Simulation summary

compound & space group & case & theory & remark & result & expt. \\
\hline
ZnIr$_3$ & R$\bar{3}$m & - & r2SCAN & - & ρ 19.00 g cm⁻³; energy relative to competing phases 54 meV atom⁻¹; cohesion energy 5.78 eV per atom; N(E$_F$) 0.87 per eV per atom & - \\
AcBeSi & I41md & - & r2SCAN & - & net spin moment 0.24 μB per atom & - \\
KAlSi & P4/nmm & - & PBE & - & enthalpy of formation -0.10 eV per atom & - \\
SnSe doped to 10^20.1 cm⁻³ with potassium, grown at 400 °C in 10^−2.5 bar of hydrogen with the anion chemical potential a fraction 1 of the way from the anion-poor to the anion-rich limit, and subsequently annealed at 275 °C & - & - & VASP (PBEsol) & - & decimal logarithm of the hole number density per cubic centimetre 20.14; log10 of the compensating charge density in cm⁻³ 13.12 & - \\
PbPt & P6/mmm & - & r2SCAN & - & mean atomic volume 23.6 Å3/atom & PbPt (P63/mmc): volume 21.49 Å³/atom (diffraction) \\
geikielite (MgTiO3) & R-3 & - & r2SCAN & - & net spin moment 0.00 μB per atom & - \\
FSi–Si(NH$_2$) dimer structure (ε = −1%) & - & - & PBE & - & combined strain and steric hindrance energy 0.13 eV per dimer; ionisation energy 4.65 eV & - \\
Ni$_2$Ge & Pnma & (101) face, ISPIN = 1 & r2SCAN & - & electron work function 4.84 eV & - \\
Cu$_4$NaS$_4$ & P$\bar{3}$m1 & - & PBE & - & net spin moment 0.00 μB per atom & - \\
Cu2ZrGeS4 & Pm & - & PBE & - & enthalpy of formation -0.73 eV per atom & - \\
GaSb with Be impurities at 10^19.72 cm⁻³, grown at 500 °C under conditions corresponding to 0.8 on a scale from anion-poor (0) to anion-rich (1) & - & - & VASP (PBEsol) & - & decimal logarithm of the hole number density per cubic centimetre 19.72; log10 of the compensating charge density in cm⁻³ 13.39; log10 of the solubility limit in cm⁻³ 20.32; solute supersaturation Δμ -0.284 eV & - \\
GaP:Be (10% InP, [Be] = 10^19.1 cm⁻³, growth temperature 1000 °C, anion share 0.45) & - & - & VASP (PBEsol with hybrid band edges) & in holes, at the solubility limit & log₁₀(doping limit/cm⁻³) 19.33 & - \\